Formula	Space group	Case	Functional	Remark	Magnetic moment per atom [μ_B/atom]	expt.
cubic GaInMn6C2	Fm-3m, No. 225	+1% uniaxial strain along [001]	AM05	-	1.6	-
rhombohedral FeVF6	R-3, No. 148	-2% biaxial strain in the (0001) plane	DFT-PBEsol	-	0.4	-
1T-VSe2	P-3m1	+1.6% biaxial strain in the (0001) plane, other dimensions held	DFT (LDA)	-	0.2	-
L12 Pd3V	-	+0.75% uniaxial strain along [111]	LAK	not the ground state; doubtful	0.4	-
cubic AlPt2V	Fm-3m, No. 225	on the lattice of VNi2Al	DFT-PBEsol	doubtful: two programs disagree under PBEsol	0.0	-
D019 SnFe3	-	+1% uniaxial strain along [1-100]	DFT-HSE06	-	2.2	SnFe3 (P63/mmc): net moment 1.7 μB/atom (at 2 K, by SQUID magnetometry, on a single crystal)
L12 Pt3Mn	Pm-3m, No. 221	+1.6% biaxial strain in the (110) plane, other dimensions held	PBEsol+SOC	-	1.1	unstrained Pt3Mn (Cu3Au type, Pm-3m): saturation moment per atom 1.03 μB (77 K)
hexagonal Sn4GaZnCo6	P6/mmm, No. 191	on the lattice of Co6ZnGaGe4	HSE12s	-	0.9	-
tetragonal TiYSe	P4/nmm, No. 129	-	TM	-	0.2	-
VTi2Se6	R-3	on the lattice of SnTi2Se6	optB88-vdW+SOC	-	0.1	-
InMnVCl6	P312	-	DFT-PBEsol	-	0.8	-
cubic MnTiBa2O6	Fm-3m, No. 225	-	PBEsol+U	not the ground state	0.3	-
AlB2-type CrB2	-	+0.75% biaxial strain in the (11-20) plane	r²SCAN+SOC	-	0.7	-
tetragonal Pt4Co	I4/m, No. 87	-	DFT-HSE06	-	0.8	-
Co4SiGe	P4/mmm	-	WC	doubtful	0.1	-
LaNiBi	P63/mmc	on the lattice of LaNiSb	DFT-r2SCAN	-	0.0	-